{"compound": "AlB2Sb3", "space_group": "P63mc, hexagonal", "method": "r2SCAN", "cell volume per atom [Å3/atom]": 21.7}
{"compound": "V2InC", "space_group": "P63/mmc", "method": "AM05", "remark": "doubtful: it includes the strain energy of another functional's geometry", "ΔHf [eV atom⁻¹]": -0.42}
{"compound": "As2BaO11Ta2", "space_group": "R-3m, rhombohedral", "method": "r2SCAN", "lattice constant a [Å]": 5.467, "cell parameter along the c axis [Å]": 28.93, "mass density [g/cm^3]": 5.489, "mean distance to the closest neighbouring atom [Å]": 1.825, "shortest center-to-vertex distance in the As coordination polyhedron [Å]": 1.661, "longest As bond length in the first coordination shell [Å]": 1.699}
{"compound": "Dy2O3", "space_group": "P-3m1", "method": "PBEsol+SOC", "net magnetization [μB per atom]": 1.96}
{"compound": "FeMn", "space_group": "P6mm, hexagonal", "method": "MACE-MPA-0 (machine-learned potential)", "ΔHf [eV atom⁻¹]": 0.11}
{"compound": "Co3Ni4", "space_group": "R3", "method": "PBEsol", "D(E) averaged from about 0.2 eV below to about 0.2 eV above EF [states/eV per atom]": 1.127, "spin polarization around the Fermi energy [%]": -71.46, "largest atomic spin magnetic moment [μ_B]": 1.629}
{"compound": "PbTeS4", "space_group": "P2/m", "method": "rev-vdW-DF2", "ΔHf [eV atom⁻¹]": -0.07}
{"compound": "CSe2", "space_group": "P42/mnm, tetragonal", "method": "MACE-MPA-0+D3(BJ) (machine-learned potential)", "cell volume per atom [Å3/atom]": 29.3}
{"compound": "MgO3Ti", "space_group": "R-3c, rhombohedral", "method": "PBEsol", "median optical transition energy [eV]": 5.703}
{"compound": "Rh5Cu4", "space_group": "I4/mmm", "system": "on the lattice of Rh5Pt4", "method": "N12", "computed electronic band gap [eV]": 0.00}
{"compound": "In2O4Sr", "space_group": "I4/mmm, tetragonal", "method": "rev-vdW-DF2", "effective mass of electrons [m0]": 0.22}
{"compound": "Fe6Cu3PdNi2", "space_group": "P4/mmm", "method": "SevenNet-0 (machine-learned potential)", "remark": "without LO-TO splitting", "ω_max(Γ) [cm⁻¹]": 320}
{"compound": "CaSnBi2O8", "space_group": "Imm2", "method": "mBEEF", "remark": "doubtful: it includes the strain energy of another functional's geometry", "ΔE vs. Cmmm order [meV atom⁻¹]": 41.33}
{"compound": "CuPtRhTi", "space_group": "Pmmm, orthorhombic", "system": "at 3 GPa", "method": "HISS", "computed electronic band gap [eV]": 0.00}
{"compound": "HfS3Zr", "space_group": "C2/m, monoclinic", "system": "+0.8% uniaxial strain along [100]", "method": "r2SCAN", "longest Zr bond length in the first coordination shell [Å]": 2.621, "avg. transverse strain εT [%]": -0.192}
{"compound": "CaPdCuGa2", "space_group": "I-4m2", "method": "vdW-DF-C09", "computed electronic band gap [eV]": 0.00}
{"compound": "AgH4NTe4W", "space_group": "I-4, tetragonal", "method": "MACE-MPA-0+D3(BJ) (machine-learned potential)", "cell volume per atom [Å3/atom]": 20.4}
{"compound": "Au8Ag", "space_group": "I4/mmm", "system": "+1% uniaxial strain along [110]", "method": "HSE06", "remark": "doubtful", "D(E) averaged from about 0.2 eV below to about 0.2 eV above EF [states/eV per atom]": 0.242}
{"compound": "Au2CuSnTe4", "space_group": "I-42m, tetragonal", "method": "HSE06", "frequency of the lowest Γ-point optical mode (negative values denote imaginary frequencies) [cm⁻¹]": 40.61}
{"compound": "Hf3Cu", "space_group": "P4/mmm", "method": "HSE06", "cell volume per atom [Å3/atom]": 19.9}
{"compound": "CrMn2Pt", "space_group": "Fm-3m, cubic", "method": "HSE06", "remark": "doubtful: the cells may be in different spin or electronic states, so their differences needn't come from the stated change", "D(E) averaged from about 0.2 eV below to about 0.2 eV above EF [states/eV per atom]": 0.604, "spin polarization around the Fermi energy [%]": -74.66, "largest atomic spin magnetic moment [μ_B]": 4.229}
{"compound": "KLaO2", "space_group": "P63/mmc, hexagonal", "method": "SevenNet-l3i5 (machine-learned potential)", "cell volume per atom [Å3/atom]": 19.0, "experimental value": "KLaO2 (R-3m): volume = 18.49 Å³/atom (diffraction)"}
{"compound": "HfPtS3Te", "space_group": "P3m1, trigonal", "method": "LDA", "remark": "doubtful: the gap is so narrow that the bands may be inverted", "hole effective mass (harmonic mean over directions) [m0]": 1.502}
{"compound": "Fe3Ge5Se2Te6", "space_group": "Cm", "method": "PBEsol+DMFT", "computed electronic band gap [eV]": 0.00}
{"compound": "Au2Se4SnSr", "space_group": "I222, orthorhombic", "system": "at 4 GPa", "method": "r2SCAN", "longest Sr bond length in the first coordination shell [Å]": 3.133, "relative volume variation [%]": -10.87}
{"compound": "CrCsH6MgRb", "space_group": "P3m1, trigonal", "system": "no spin", "method": "PBEsol", "cell volume per atom [Å3/atom]": 16.3}
{"compound": "SnCd5Se5Te", "space_group": "P2/m", "system": "at 3 GPa", "method": "PBEsol", "D(E) averaged from about 0.4 eV below to about 0.4 eV above EF [states/eV per atom]": 0.155}
{"compound": "Co8NbW3", "space_group": "P-4m2, tetragonal", "method": "optB86b-vdW", "remark": "doubtful: it includes the strain energy of another functional's geometry", "ΔHf [eV atom⁻¹]": -0.04}
{"compound": "B6Bi3PSb2", "space_group": "P3m1, trigonal", "system": "+2.4% uniaxial strain along [1-100]", "method": "r2SCAN", "avg. transverse strain εT [%]": -0.384}
{"compound": "Sn3Si2GeN8", "space_group": "Cm", "method": "PBEsol", "effective mass of electrons [m0]": 0.25}
{"compound": "Br4Si", "space_group": "C2/c, monoclinic", "system": "at 8 GPa", "method": "HSE12s", "computed electronic band gap [eV]": 5.21}
{"compound": "C10F8", "space_group": "P21/c, monoclinic", "method": "PET-MAD-S 1.6+D3(BJ) (machine-learned potential)", "cell volume per atom [Å3/atom]": 12.0, "experimental value": "volume = 11.76 Å³/atom (100 K, diffraction)"}